Simulation summary

IrAl2 (P4/mmm, #123), +1.5% [110] uniaxial strain by MACE-MPA-0 (machine-learned potential) → cell volume per atom 17.1 Å^3/atom
Sn5SiGe6 (P3m1, #156) by GFN1-xTB (tight binding) → cell volume per atom 27.5 Å^3/atom
Ti3Ta3Al2C4 (P-3m1, #164) by DFT (PBE) → cell volume per atom 13.1 Å^3/atom
Ga4N2PAs (I-42m, #121), (110) plane strained biaxially by +3% by PET-MAD-S 1.6 (machine-learned potential) → cell volume per atom 16.6 Å^3/atom
HfSi (hafnium monosilicide) (Cmmm, #65) by DFT (LDA) → cell volume per atom 16.6 Å^3/atom [lab value: HfSi (Pnma): volume 16.97 Å³/atom (diffraction)]
ordered Mg0.5Zn0.5Te (R-3m, #166) by PET-OMAD-S (machine-learned potential) → cell volume per atom 24.3 Å^3/atom
TiWO5 (Amm2, #38) by PET-OMAD-S (machine-learned potential) → cell volume per atom 12.9 Å^3/atom
Ru2PtNi (P2/m, #10), 5 GPa by DFT (LDA) → cell volume per atom 12.7 Å^3/atom
rhombohedral Sb2Se3 (R-3m) by PET-OMAD-S+D3(BJ) (machine-learned potential) → cell volume per atom 24.8 Å^3/atom [lab value: Sb2Se3 (Pnma): volume 26.92 Å³/atom (diffraction)]
FeCd13 (C2/m, #12), +3% [010] uniaxial strain by DFT (PBEsol) → cell volume per atom 20.1 Å^3/atom
La2Cu2Cr3O10 (I4/mmm, #139) by PBE+U → cell volume per atom 11.5 Å^3/atom
Ta4GeAlC2 (P-6m2, #187) by SevenNet-l3i5 (machine-learned potential) → cell volume per atom 14.5 Å^3/atom
Hf2Zr2CN2 (R3m, #160), (0001) plane strained biaxially by +0.75% by DFT (PBEsol) → cell volume per atom 13.7 Å^3/atom
CsAu3O2 (P-3m1, #164) by MACE-MPA-0 (machine-learned potential) (remark: doubtful: it relaxed to a cell whose proportions differ from the given one's by over 8%) → cell volume per atom 29.1 Å^3/atom
wurtzite SiGe (P63mc) by DFT (r2SCAN) → cell volume per atom 21.3 Å^3/atom
ordered CdSe0.25Te0.75 (P3m1, #156) by bond-order (force field) → cell volume per atom 32.3 Å^3/atom
Y2Sc2AlN5 (R3m) by MACE-MPA-0 (machine-learned potential) → cell volume per atom 12.2 Å^3/atom
BaMgPCl (P4/nmm, #129) by RPBE → cell volume per atom 29.0 Å^3/atom
33R-carborundum (R3m, #160), -1.5% [11-20] uniaxial strain by PET-OMat-S (machine-learned potential) → cell volume per atom 10.4 Å^3/atom [lab value: unstrained SiC (P3m1): volume 10.34 Å³/atom (diffraction)]
Ca2Hg3Si (R-3m, #166) by PBE+D3(BJ) → cell volume per atom 23.2 Å^3/atom
Li2TiMoO6 (P4/mmm, #123), 10 GPa by DFT (PBE) → cell volume per atom 10.9 Å^3/atom
SrCaTi2O6 (I-42m, #121), (001) plane strained biaxially by -1.5% by rigid-ion Morse (force field) → cell volume per atom 11.5 Å^3/atom
LaZn (Pm-3m, #221) by MACE-MPA-0 (machine-learned potential) → cell volume per atom 26.6 Å^3/atom [lab value: volume 26.37 Å³/atom (diffraction)]
ReO3-type aluminium trifluoride by DFT (r2SCAN) → cell volume per atom 11.6 Å^3/atom [lab value: AlF3 (R-3c): volume 10.90 Å³/atom (diffraction)]
hexagonal titanium diboride, (11-20) plane strained biaxially by -2% by DFT (PBEsol) → cell volume per atom 8.1 Å^3/atom [lab value: unstrained TiB2 (P6/mmm): volume 8.59 Å³/atom (diffraction)]
Ti5V2C2N5 (R3m, #160) by DFT (PBE) → cell volume per atom 9.5 Å^3/atom
Pb5CdTe6 (C2/m, #12) by DFT (PBEsol) → cell volume per atom 32.3 Å^3/atom
rock-salt caesium iodide by LAK → cell volume per atom 58.3 Å^3/atom [lab value: CsI (Pm-3m): volume 47.62 Å³/atom (diffraction)]
Ba2AsTaO6 (P4/mmm) by DFT (PBEsol) → cell volume per atom 13.9 Å^3/atom
chalcopyrite copper gallium ditelluride by CHGNet 0.3.0+D3(BJ) (machine-learned potential) (remark: doubtful: it relaxed to a cell whose proportions differ from the given one's by over 8%) → cell volume per atom 26.2 Å^3/atom
Ca4PSbO (I4mm, #107), (001) plane strained biaxially by -0.8% by DFT (PBE) → cell volume per atom 24.0 Å^3/atom
ordered Ge0.375Si0.625 (P3m1, #156) by PET-OMAD-S (machine-learned potential) → cell volume per atom 20.9 Å^3/atom